Calculated properties

NiSi2 on Si, type B, 1/3 Al in plane 0, doped to 3 × 10²⁰ cm⁻³
functional: PBEsol
work of separation: 2.61 J/m²
Fermi level's depth in the slab's own bands: 0.00 eV

Sr3GaP3 (Cmce)
functional: HSE06
computed least direct gap: 1.40 eV

AgAuCd2(111) slab (Fm-3m)
functional: PBE
surface energy: 0.76 J/m2

Th2SbN2(101) slab (I4/mmm)
functional: r2SCAN+rVV10
work function: 4.06 eV

Mg2ScSbO6 (R3), ion: Cu, by: interstitial
functional: the learned potential PET-MAD (on structures that it relaxed and DFT didn't)
migration barrier for interstitial Cu in all three directions, by a learned potential: 1.94 eV

KAlSbH (P3m1)
functional: r2SCAN+rVV10
volume: 24.6 Å³/atom

B(SCC(F)(F)F)3, 350 °C
functional: B3LYP-D3(BJ)
reaction energy on oxide: -0.68 eV

TiNiAs(110) slab (F-43m), spin-restricted
functional: r2SCAN+rVV10
surface energy: 1.44 J/m2

GeO2, doped with 10^15 cm⁻³ Ga, grown at 800 °C with anion share 1 and 10^−1 bar of hydrogen, annealed at 750 °C
functional: VASP (PBEsol with hybrid band edges)
remark: hydrogen from H2 or its compound with the anion, whichever gives it the lower chemical potential
Fermi level at 300 K: 0.558 eV
acceptor level: 0.178 eV
log10 of the compensating charge per cm³: 14.71
log10 of the solubility per cm³: 17.96
supersaturation: -1.25 eV

La2SbO2 (I4/mmm)
functional: r2SCAN+rVV10
formation energy: -2.99 eV/atom

CaLu2O4 (Fd-3m), ion: Sb3+
functional: r2SCAN with spin-orbit coupling, ΔSCF scaled to measurement
energy of Sb³⁺'s A band in absorption: 3.6 eV
energy of Sb³⁺'s emission: 1.38 eV

Li3LaBi2 (P-3m1)
functional: r2SCAN+rVV10
computed band gap: 0.37 eV

boron-doped silicon grown at 1200 °C with a dopant concentration of 10^16 cm⁻³
functional: our DFT code (r2SCAN)
log10 of the holes per cm³: 16.00
acceptor level: 0.0274 eV
supersaturation: -1.42 eV

Ruddlesden-Popper Ba2PbO4 (I4/mmm)
functional: HSE06
computed band gap: 2.47 eV
experiment: optical gap = 1.45 eV (from a Tauc plot, at an unstated temperature, by diffuse reflectance, on a powder)

GaOCl (gallium oxychloride) (Pmmn)
functional: r2SCAN+rVV10, averaged at 300 K
mean hole mass: 1.93 mₑ

GaAs doped to 10^17.85 cm⁻³ with beryllium and grown at 800 °C with the anion chemical potential a fraction 0.5 of the way from the anion-poor to the anion-rich limit
functional: VASP (PBEsol with hybrid band edges)
remark: in holes, at the solubility limit
log10 of the doping limit per cm³: 19.95

NeArAs4O6 (Cm)
functional: vdW-DF3-opt2
volume: 19.2 Å³/atom

CsSi2(NH)(NH2)N2 (P21)
functional: r2SCAN+rVV10
net magnetic moment: 0.00 μB/atom

Tl2CuAlCl6 (R3)
functional: r2SCAN+rVV10
formation energy: -1.37 eV/atom

Bi2O2S (bismuth oxysulfide) (Pnnm)
functional: r2SCAN
net magnetic moment: 0.00 μB/atom

Al2O3: α-Al2O3 with 1 Al, 1 F and 2 N added, and 3 O removed, in charge state +2, structure 2ded0c
functional: our DFT code (PBEsol)
energy from the start: -0.11 eV

K2MgTe2 (Ibam)
functional: r2SCAN+rVV10
density: 3.22 g/cm³
energy above competing phases: -24 meV/atom
cohesive energy: 2.97 eV/atom

B31 rhodium germanide
functional: r2SCAN
density: 9.65 g/cm³
energy above competing phases: -58 meV/atom
cohesive energy: 5.22 eV/atom
states at Fermi level: 0.46 per eV per atom
experiment: density = 9.8 g/cm³

Si–Si(O) dimer bearing H2N– (left) and –OH (right) groups and subjected to −0.5% strain
functional: Quantum ESPRESSO (PBE, equivalent core)
O 1s shift: 0.21 eV
Si 2p shift of the left atom: 0.53 eV

ReGa2Ge (P42/mnm)
functional: r2SCAN
volume: 18.3 Å³/atom

CsCl-type thallium(I) bromide(100) slab
functional: r2SCAN+rVV10
remark: may be polar
surface energy: 0.97 J/m2

CoBrCl (P2221)
functional: r2SCAN+rVV10
density: 3.77 g/cm³
energy above competing phases: 46 meV/atom
cohesive energy: 3.40 eV/atom

hole carrier in rutile-phase SnO2 with applied lattice strains of −2.5% and +2%
functional: HSE with exact exchange tuned to Koopmans' condition for each design
self-trapping energy: 0.292 eV
hopping barrier: 0.343 eV
optical depth: 1.71 eV
energy left once the hole has gone: 0.000 eV

LuSnSbO6 (Pna21)
functional: r2SCAN
net magnetic moment: 0.00 μB/atom

Pd/Pd(100) at 425 K and 0.2 ML/s
functional: PBE hop and exchange barriers with kinetic Monte Carlo
atoms swapped into the seed: 0.0 %

AuVS2(10-11) slab (P-6m2)
functional: PBE
surface energy: 1.02 J/m2

NdNiAl(101) slab (Pnma)
functional: BEEF-vdW, on RPBE's structures
adsorption energy of N by BEEF-vdW: -1.30 eV